## Lu2CrO6 (P42/nnm)
r2SCAN results
mean atomic volume: 12.8 Å3/atom

## intermetallic ScCoSn (P6̄2m)
r2SCAN results
largest site-resolved magnetic moment: 1.22 μ_B
saturation magnetic polarisation J_s: 0.00 T
unsigned degree of spin polarisation at E_F: 0.00 %
energy gain of the FM state over the most stable alternative spin configuration: -10 meV per magnetic atom

## MoSe2 (P63mc)
r²SCAN+rVV10 results
heat of formation: -0.75 eV atom⁻¹
measured: MoSe2 (P63/mmc): formation enthalpy = -234.2 kJ/mol (powder, 298.15 K, fluorine-combustion calorimetry)

## intermetallic AcCd₂ (P6/mmm)
r2SCAN results
remark: the magnetic order is undecided
largest site-resolved magnetic moment: 0.03 μ_B
saturation magnetic polarisation J_s: 0.01 T
unsigned degree of spin polarisation at E_F: 9 %
energy gain of the FM state over the most stable alternative spin configuration: 0.4 meV per magnetic atom